Calculated properties

* RuNiGeSi (space group P21): PBEsol volume 12.7 Å³/atom
* Ta₂O₅ (space group Pmmn), (010) surface, film 13.0 angstroms in thickness: r²SCAN ionization potential 5.86 eV
* In₂SeS (space group P3m1), two-dimensional crystal, 2 monolayers: PBE+D3(BJ) cleavage energy 0.30 J/m2
* In₅NP₃As (space group Imm2), (010) surface, film 6.1 angstroms in thickness: PBEsol ionization potential 4.76 eV
* LiBC₅ (space group Amm2), (010) surface, film 3.8 angstroms in thickness: RPBE work function 5.59 eV
* PbGe (space group F-43m), (110) surface, 13.6 Å film: WC (remark: doubtful: it includes the strain energy of another functional's geometry) surface energy 0.59 J/m2
* K3Ag6NbP2S12 (space group I222): HSE06@PBE calculated band gap 2.24 eV
* RuPdSi₄ (space group R3̄m), neutral Pd_Ru, cell size N_atoms = 24: PBEsol mean outward shift of the defect site's first shell of neighbours 0.043 Å, largest shift of a host atom 0.046 Å
* HfZrTi₂O₈ (space group Pm), In_Ti (site 2 of 2), 1 in every 4 substituted: PBEsol lattice constant a 6.349 Å, lattice constant b 3.920 Å, lattice constant c 9.316 Å, mean distance from the doped site to its 5 nearest neighbours 2.106 Å, change in volume per atom 3.980 %
* Zn₄GeSiO₈ (space group I4̄), neutral V_Zn, cell size N_atoms = 28: PBEsol net spin moment of the cell 2 μB, largest spin moment on one atom 0.207 μB
* rhombohedral BN, two-dimensional crystal, layer count 1: LDA hole mass (harmonic mean over directions) 0.615 m_e
* YCoC₂ (space group Amm2), (010) surface, film 9.0 angstroms in thickness: r²SCAN (remark: doubtful) density of states within about 0.2 eV of the Fermi level 0.310 states/eV per atom
* Mn2NiAg (space group P4/mmm): MACE-MPA-0 (machine-learned potential) elastic constant C44 78.39 GPa, Poisson's ratio (Hill average) 0.319, longitudinal speed of sound in a polycrystal 4.729 km/s, transverse speed of sound in a polycrystal 2.436 km/s, elastic Debye temperature 332.5 K
* SiO₂ (space group P2₁), (100) surface, film 13.1 angstroms in thickness: PBE (remark: doubtful: it includes the strain energy of another functional's geometry) surface energy 1.75 J/m2 [experimental value: SiO2 (phase not stated): mean surface energy = 0.307 J/m² (silica)]
* In₅P₄Sb (space group I4̄m2), Mg_In (site 3 of 3), dopant: Mg, 10%: PBEsol (remark: doubtful) net spin moment of the cell 0.335 μB, largest spin moment on one atom 0.064 μB
* In₂Bi (space group P6₃/mmc), (112̄0) surface, film 11.0 angstroms in thickness: PET-OMat-S (machine-learned potential) surface energy 0.30 J/m2
* alpha-cristobalite GeO₂ (space group P4₁2₁2), (001) surface, film 7.3 angstroms in thickness: HSE06@PBE calculated band gap 3.90 eV [experimental value: bulk GeO2 (rutile, P42/mnm): band gap = 4.68 eV (10 K, optical absorption)]
* GeSi₂C₂Sn (space group Cm), (010) surface, film 5.2 angstroms in thickness: PBEsol (remark: doubtful: it includes the strain energy of another functional's geometry) surface energy 1.55 J/m2
* LuF3 (space group P-3m1), (11-20) surface, 5.8 Å film: HSE06@PBE electron affinity 1.37 eV
* ZrTi₃S₂O₆ (space group C2/m): r2SCAN+rVV10 (remark: doubtful: it includes the strain energy of another functional's geometry) formation energy -2.78 eV/atom
* Ta₂Nb₄C₃ (space group Cm), neutral V_Ta (site 2 of 2), cell size N_atoms = 27: optB88-vdW density of states within about 0.4 eV of the Fermi level 0.507 states/eV per atom
* WTe2 (space group Pmn21), I substituting for Te (site 3 of 4), 1 in 16: optB88-vdW density of states within about 0.4 eV of the Fermi level 0.308 states/eV per atom
* InAl₂P₃ (space group P3m1), neutral Al_P (next to 1 Al and 3 In), cell size N_atoms = 24: PBEsol mean outward shift of the defect site's first shell of neighbours 0.103 Å, largest shift of a host atom 0.305 Å
* Li₂AgSn (space group Fm3̄m), neutral V_Ag, cell size N_atoms = 32: LAK density of states within about 0.4 eV of the Fermi level 0.296 states/eV per atom
* ScInO3 (space group R-3), (0001) surface, 9.6 Å film: r²SCAN electron affinity 3.07 eV
* BiInSe₂Te (space group R3m), two-dimensional crystal, 3 monolayers: PBEsol (remark: doubtful) ionization potential 5.36 eV
* Ge2Si (space group Imma), (100) surface, 4.0 Å film, hydrogen-capped: LDA electron affinity 2.63 eV
* Os₄Cd₃Si₃ (space group C2/m): PET-MAD-S 1.6 (machine-learned potential) volume 15.0 Å³/atom
* Ru₂Co₅Ge₂Si₂ (space group P3m1): optB86b-vdW magnetic moment 0.18 μB/atom
* Sn₃SiS₄Se₄, two-dimensional crystal: LDA (remark: doubtful) ionization potential 6.33 eV
* ScSbSTe2, Ge substituting for Sb in a sheet, 25% Ge: PBEsol (remark: doubtful) work function 4.59 eV
* Hg6S3Se2Te (space group P3m1), neutral S-on-Se antisite (site 1 of 2), 36-atom cell, from the pure elements: PET-OMAD-S+D3(BJ) (machine-learned potential) formation energy -0.21 eV